Calculated properties

Calculations on monoclinic sodium bismuth oxide (NaBiO2) (C2/c, No. 15) (under uniaxial strain of -1.5% in the [001] direction) with DFT (PBE) yield a longest distance from Bi to its first shell of neighbours of 2.374 Å and a mean transverse strain of 0.513 %.
With DFT (PBEsol), we obtain for W3MoO12 (P4) (+1% uniaxial strain along [001]) a mean transverse strain of -0.176 %.
Calculations on hexagonal Li2TaNbP2Cl2 (P-6m2, No. 187) with SevenNet-0 (machine-learned potential) yield a volume of 16.2 Å³/atom.
Calculations on Na2NiSiO4 (Pc) with r2SCAN meta-GGA yield a magnetic moment of 0.25 μB/atom.
With PET-OMAD-S (machine-learned potential), we obtain for trigonal magnesium zinc oxide (MgZnO2) (P3m1, No. 156) (P3m1 ordering, 38% unlike pairs) an energy relative to the P3m1 order with 25% unlike pairs of -1.889 meV/atom.
Calculations on Pb3GeSn2 (Imm2) with SCAN yield a density of states within about 0.2 eV of the Fermi level of 0.197 states/eV per atom.
Calculations on tetragonal cesium palladium chloride (Cs2PdCl4) (P4/mmm, No. 123) with HSE06 hybrid DFT yield a calculated band gap of 3.19 eV.
With DFT (PBE), we obtain for trigonal magnesium cadmium zinc sulfide (MgCdZn2S4) (P3m1, No. 156) a hole mass (harmonic mean over directions) of 0.526 m_e, a shear modulus (Hill average) of 23.01 GPa, a Young's modulus (Hill average) of 61.25 GPa, an elastic constant C11 of 91.21 GPa and an elastic constant C12 of 45.51 GPa.
Calculations on tetragonal lanthanum tin oxide (La2SnO4) (I4/mmm, No. 139) with vdW-DF2 (remark: doubtful: it includes the strain energy of another functional's geometry) yield a formation energy of -2.50 eV/atom.
In experiments on TiO2 (I41/amd), the band gap is 3.2 eV (anatase). With HSE06 hybrid DFT, we obtain for anatase TiO2 (I41/amd) a calculated band gap of 3.54 eV.
Calculations on KLaTiNbO6 (F-43m) (+0.8% uniaxial strain along [111]) with DFT (PBEsol) yield a volume of 12.3 Å³/atom.
With PW91, we obtain for SiGe (P63/mmc) (remark: doubtful: it includes the strain energy of another functional's geometry) an energy relative to the R-3m structure of 379.3 meV/atom.
With GFN1-xTB (tight binding), we obtain for alpha-TiO (C2/m, No. 12) (+2% (001) biaxial strain, out-of-plane dimension fixed) (remark: doubtful: it relaxed to a cell whose proportions differ from the given one's by over 8%) a density of states within about 0.2 eV of the Fermi level of 1.373 states/eV per atom, an energy relative to the unstrained cell of 9.693 meV/atom and a mean in-plane stress, positive in tension of 5.926 GPa.
With DFT (PBEsol), we obtain for monoclinic gold silver antimonide (Au3AgSb) (P2/m, No. 10) a formation energy of 0.04 eV/atom.
Experimentally, unstrained SiC (4H, P63mc) has an electron mass of 0.4 m_e (per valley with 3 valleys, used for Richardson constant on (0001)). With PBE+rVV10L, we obtain for 4H-SiC (P63mc) (-0.8% biaxial strain in the (11-20) plane) (remark: doubtful: the result may have an error that comes from the set-up or the analysis) an electron effective mass of 0.35 m_e.
Calculations on tetragonal intermetallic NiAg3 (P4/mmm, No. 123) (under uniaxial strain of -0.5% in the [110] direction) with EAM (force field) yield an energy relative to the unstrained cell of 0.075 meV/atom and a uniaxial stress, positive in tension of -0.297 GPa.
With DFT (PBEsol), we obtain for Cd2Sb2O7 (C2/m) a hole mass (harmonic mean over directions) of 1.933 m_e.
With MACE-MPA-0 (machine-learned potential), we obtain for ZnIn2GeO6 (P-6m2) (remark: without LO-TO splitting) a highest zone-center phonon of 727 cm-1.
Calculations on HoNi2Sb2 (P4/nmm) with DFT (PBE) yield a lattice constant a of 4.388 Å and a lattice constant c of 10.07 Å.
Calculations on CdZnS2 (P3m1) (+1.5% uniaxial strain along [1-100], other dimensions held) with WC yield a hole mass (harmonic mean over directions) of 0.364 m_e.
With DFT (PBEsol), we obtain for tetragonal NaAgB2Se4 (I422, No. 97) (under an applied pressure of 8 GPa) a change in volume of -11.29 %.
Calculations on orthorhombic hafnium zirconium oxide (HfZr3O8) (Amm2, No. 38) (under uniaxial strain of +1.5% in the [100] direction) with DFT (PBEsol) yield a lattice constant a of 3.633 Å, a lattice constant b of 7.092 Å, a lattice constant c of 10.32 Å, a density of 7.247 g/cm³, a mean distance to the nearest neighbour of 2.070 Å and a shortest distance from Hf to its first shell of neighbours of 2.056 Å.
Calculations on L10 NiCu with WC (remark: doubtful) yield a density of states within about 0.2 eV of the Fermi level of 1.153 states/eV per atom.
With PBE+U, we obtain for Rb3PtMnO4 (Cmcm) a volume of 20.3 Å³/atom.